First-principles data

Calculations on MgAgAs-type ScAuSn with r2SCANh yield an atomic volume of 22.4 Å3/atom. Experiment gives it a volume of 22.04 Å³/atom (diffraction).
With r2SCAN, we obtain for TiNb$_{2}$O$_{6}$ [P321, trigonal] an atomic volume of 11.2 Å3/atom.
Calculations on LaMgGa$_{3}$O$_{7}$ [Cmm2, orthorhombic] with an estimate of Ce³⁺'s light (PBEsol ΔSCF and a learned potential's force constants) yield an estimated Stokes shift of the Ce³⁺ emission of 0.48 eV and an estimated PL linewidth of each Ce(III) doublet component at T = 300 K of 293 meV.
With HSEsol, we obtain for Li$_{7}$FeTa$_{8}$O$_{24}$ [P1, triclinic] a calculated density of 7.85 g/cc and an E$_{hull}$ (compound itself excluded from the hull) of 129 meV per atom.
With r2SCAN, we obtain for O at an interstitial site (O$_{\mathrm{i}}$) in Ti$_{3}$ZnN [Cmcm, orthorhombic] a binding energy of an extra oxygen atom to the host lattice of 4.10 eV, a V(host + one O atom) − V(host) of 6.5 Å3 and a change in total magnetization of the cell upon insertion of one O atom of 0.00 μ_B.
With r2SCAN, we obtain for the (101) surface of Fe2AlB2 [Cmmm] a work function Φ of 4.85 eV.
With HSE06, we obtain for Y$_{27}$GeN$_{26}$ [Fm$\bar{3}$m, cubic] a calculated density of 5.86 g/cc and an E$_{hull}$ (compound itself excluded from the hull) of 85 meV per atom.
With r2SCAN+U, we obtain for the (11$\bar{2}$0) surface plane of ZnCoFe$_{4}$O$_{8}$ [R3m, rhombohedral] (on: anion) an E$_{ads}$(H) on an anion of -1.12 eV.
Calculations on Sc$_{6}$S$_{5}$ [R$\bar{3}$m, rhombohedral] with r2SCAN yield an atomic volume of 18.8 Å3/atom.
With r2SCAN+rVV10, we obtain for CaGe2O5 [P-1] an elongation of the equilibrium crystal habit of 1.16, an ECS flatness of 1.55, a relative area of the most exposed facet family in the Wulff construction of 29 %, an average surface energy of the equilibrium crystal shape of 1.25 J m⁻², a ΔE$_{f}$ (5 nm particle) of -2.232 eV per atom and a particle sphericity from the Wulff construction of 0.887.
With HSE06, we obtain for Pb$_{8}$Ti$_{7}$ReO$_{24}$ [Pm$\bar{3}$m, cubic] an E$_{f}$ of -2.20 eV per atom.
Calculations on MgV$_{3}$O$_{6}$ [C2/m, monoclinic] with r2SCAN yield a largest atom-resolved magnetic moment of 0.93 μ_B, a J$_{s}$ of 0.00 T and an energy of the lowest non-ferromagnetic order relative to the ferromagnetic state of -15 meV per magnetic atom.
With r2SCAN+rVV10, we obtain for Hf$_{5}$Ga$_{3}$ [P6$_{3}$/mcm, hexagonal] a G of 83 GPa and a tensile modulus of 205 GPa.
With HSE06, as a correction to r2SCAN+rVV10, we obtain for the (20$\bar{1}$) surface plane of Ca$_{4}$Al$_{2}$Si$_{2}$O$_{11}$ [C2, monoclinic] an IP (HSE06, most stable facet) of 6.34 eV and an electron affinity (EA) from the HSE06 hybrid functional of -0.28 eV.
Calculations on the (10$\bar{1}$0) surface plane of ZnTi$_{3}$N$_{2}$ [P6$_{3}$/mmc, hexagonal] with r2SCAN yield an adsorption energy E$_{ads}$ of F at the r2SCAN level of -2.722 eV.
With r2SCAN, we obtain for HfZr$_{2}$N$_{2}$ [C2/m, monoclinic] a calculated density of 8.99 g/cc, an E$_{hull}$ (compound itself excluded from the hull) of 28 meV per atom, an E$_{coh}$ per atom of 7.05 eV per atom and a density of states at the Fermi level of 0.40 per eV per atom.